* ScBi₃Sb₂Te₉ in P3m1: HSE06+D3(BJ) calculated widest band gap in the vicinity of the Fermi level 0.706 eV, calculated occupied-unoccupied gap 0.706 eV
* rhombohedral Al₄C₃, Li_{Al} (site 2 of 2), 1 in 16: GAM (remark: doubtful: the moment doesn't fit the electron count, so bands are partly filled on this k-mesh) calculated widest band gap in the vicinity of the Fermi level 1.709 eV, calculated occupied-unoccupied gap 0.000 eV [experiment: undoped Al4C3 (R-3m): band gap = 2.3 eV (single crystal, optical absorption)]
* antifluorite Li₂O: B3LYP calculated widest band gap in the vicinity of the Fermi level 7.206 eV, calculated occupied-unoccupied gap 7.206 eV [experiment: band gap = 8.0 eV (single crystal)]
* CrGaF₄ (chromium gallium fluoride) in C2/c: PBE0-1/3 calculated widest band gap in the vicinity of the Fermi level 3.746 eV, calculated occupied-unoccupied gap 3.746 eV, largest single-site spin moment (m_max) 2.596 μ_B
* InAlPAs in I2₁2₁2₁, neutral Fᵢ, 32-atom cell: HSE06 calculated widest band gap in the vicinity of the Fermi level 1.866 eV, calculated occupied-unoccupied gap 0.000 eV
* CsPS₃ in Immm, Sb_{S} (5-fold site), 1 in 18: HSE06 calculated widest band gap in the vicinity of the Fermi level 1.072 eV, calculated occupied-unoccupied gap 1.072 eV, total spin moment ms of the cell 1 μ_B, largest single-site spin moment (m_max) 0.296 μ_B
* In₂Al₂PSb₃ in P1, Si_{Sb} (site 1 of 3), 1 in 12: HSE06 calculated widest band gap in the vicinity of the Fermi level 0.845 eV, calculated occupied-unoccupied gap 0.000 eV
* MgInF5 in C2/c, neutral F vacancy (site 1 of 3), 28-atom cell: HSE06 calculated widest band gap in the vicinity of the Fermi level 4.154 eV, calculated occupied-unoccupied gap 1.320 eV, total spin moment ms of the cell 1 μ_B